We ran PET-MAD, harmonic, on a structure that the potential relaxed and DFT didn't on BaZnTi₂N₄ in No. 190 and found that its lowest zone-center optical phonon frequency (MLIP, imaginary shown as negative) is -67 cm⁻¹, its highest Γ-point phonon frequency without LO-TO splitting (machine-learning potential) is 886 cm⁻¹, its lowest phonon frequency at cell-doubling wavevectors from a machine-learning potential (negative if imaginary) is -46 cm⁻¹, its most negative phonon frequency (MLIP, 0 if no imaginary modes) is -67 cm⁻¹ and its highest phonon frequency from a machine-learned interatomic potential is 893 cm⁻¹.
When orthorhombic Mn<sub>3</sub>InAl<sub>5</sub> in #63 is calculated with r2SCAN, the formation enthalpy is -0.05 eV/atom.
We ran r2SCAN+rVV10 on monoclinic Ta<sub>2</sub>Te<sub>5</sub> in #12 and found that its ρ is 8.45 g/cm3, its E<sub>compound</sub> − E<sub>competing</sub> phases is 21 meV atom⁻¹, its cohesive energy of the solid is 4.53 eV/atom and its DOS at E<sub>F</sub> is 0.12 per eV per atom.
We ran r2SCAN on orthorhombic V<sub>2</sub>PdAu<sub>2</sub> in #71 and found that its net magnetization is 0.00 Bohr magnetons per atom.
When the (100) monoclinic CsRbKAuPb<sub>3</sub>Sn surface in #7 is calculated with r2SCAN, the γ<sub>surf</sub> is 0.22 J m-2.
When KFe2OF5 in P4/mmm is calculated with r2SCAN+U, the formation enthalpy is -2.54 eV/atom.
We ran r2SCAN+U on monoclinic CuVF<sub>4</sub> in #14 and found that its calculated bandgap energy is 0.72 eV.
When the (210) FeB-type titanium monosilicide surface in #62 is calculated with r2SCAN, the γ<sub>surf</sub> is 1.59 J m-2.
When rhombohedral In<sub>4</sub>Hf<sub>3</sub>O<sub>12</sub> in #146 is calculated with r2SCAN, the formation enthalpy is -2.73 eV/atom.
We ran PBEsol on the (1-11) triclinic Be<sub>2</sub>Sb<sub>2</sub>O<sub>7</sub> surface in #2 and found that its γ<sub>surf</sub> is 1.04 J m-2.
When orthorhombic Sr<sub>3</sub>PtTe<sub>4</sub> in #51 is calculated with r2SCAN, the ρ is 5.75 g/cm3, the E<sub>compound</sub> − E<sub>competing</sub> phases is 170 meV atom⁻¹ and the cohesive energy of the solid is 3.97 eV/atom.
We ran r2SCAN on cubic TaOs<sub>3</sub> in #221 and found that its atomic volume is 14.9 Å^3/atom.
When cubic Hf<sub>2</sub>Ni<sub>6</sub>Al<sub>5</sub> in #200 is calculated with r2SCAN, the net magnetization is 0.00 Bohr magnetons per atom.
When the (121) surface of Mo4NH2 in Pbam is calculated with r2SCAN, the γ<sub>surf</sub> is 2.28 J m-2.
We ran r2SCAN on the (100) surface of FeTe2 in Pa-3 and found that its electron work function is 4.56 eV.
We ran r2SCAN on tetragonal FeCoAu<sub>2</sub> in #123 and found that its ρ is 14.28 g/cm3, its E<sub>compound</sub> − E<sub>competing</sub> phases is 259 meV atom⁻¹, its cohesive energy of the solid is 3.91 eV/atom and its DOS at E<sub>F</sub> is 0.41 per eV per atom.
We ran HSE06 on tetragonal ZrNb<sub>2</sub>O<sub>6</sub> in #136 and found that its calculated min. direct gap is 1.15 eV, its ρ is 5.70 g/cm3 and its E<sub>compound</sub> − E<sub>competing</sub> phases is 84 meV atom⁻¹.
When trigonal NaCuCoSe<sub>2</sub> in #156 is calculated with r2SCAN, the shear modulus is 22 GPa and the Young's modulus (Y) is 57 GPa.
When hexagonal U<sub>2</sub>Nb in #191 (spin-unpolarized) is calculated with r2SCAN, the atomic volume is 19.0 Å^3/atom.
When YMoSe3 in P-1 is calculated with r2SCAN+rVV10, the maximum atomic magnetic moment μ<sub>max</sub> is 1.73 μB, the saturation magnetic polarisation J<sub>s</sub> is 0.00 T, the absolute spin polarisation at the Fermi level is 0.00 % and the energy gain of the FM state over the most stable alternative spin configuration is -29 meV per magnetic atom.
We ran r2SCAN on monoclinic Sr<sub>3</sub>Al<sub>2</sub>As<sub>4</sub> in #15 and found that its formation enthalpy is -1.17 eV/atom.
We ran r2SCAN on hexagonal Ca<sub>3</sub>Mo<sub>9</sub>P<sub>4</sub> in #194 and found that its formation enthalpy is -0.46 eV/atom.
When tetragonal Mn<sub>2</sub>Co<sub>2</sub>Al<sub>3</sub> in #139 is calculated with r2SCAN, the energy gain ΔE of the spin-spiral (SS) state vs. the lowest collinear state is 0.0 meV per magnetic atom, the spin-spiral rotation angle per unit length is 0 ° per nm and the canting angle from collinear alignment of the spin spiral's closest spins that rotate relative to each other is 0.00 degrees.
We ran r2SCAN+DMFT at 600 K with a fixed double counting on tetragonal V<sub>4</sub>C in #141 and found that its proportion of states on the magnetic ions at the poorer edge of the DMFT band gap, defined as 0 if the gap is absent or set by a broad band is 0.00 %.
We ran r2SCAN on Mn5Al2Si3 in P4/nmm and found that its atomic volume is 13.4 Å^3/atom.
When tetragonal CoNbO<sub>4</sub> in #109 is calculated with r2SCAN+U, the atomic volume is 10.3 Å^3/atom. As measured, CoNbO4 (C2/m) has a volume of 11.76 Å³/atom (diffraction).
We ran r2SCAN+rVV10 on IrSF in P61 and found that its atomic volume is 15.9 Å^3/atom.
When U2TiC2 in Cmcm is calculated with r2SCAN, the formation enthalpy is -0.42 eV/atom.
We ran r2SCAN+rVV10 on AuCrSnTe5 in Cm and found that its formation enthalpy is -0.22 eV/atom.
When tetragonal Be<sub>2</sub>TeSe in #122 is calculated with r2SCAN, the calculated bandgap energy is 2.62 eV.
We ran r2SCAN+rVV10 on Bi2AlO5 in P1 and found that its atomic volume is 13.0 Å^3/atom.
When monoclinic ScAlNb<sub>2</sub>Te<sub>6</sub> in #14 is calculated with r2SCAN+rVV10, the atomic volume is 27.7 Å^3/atom.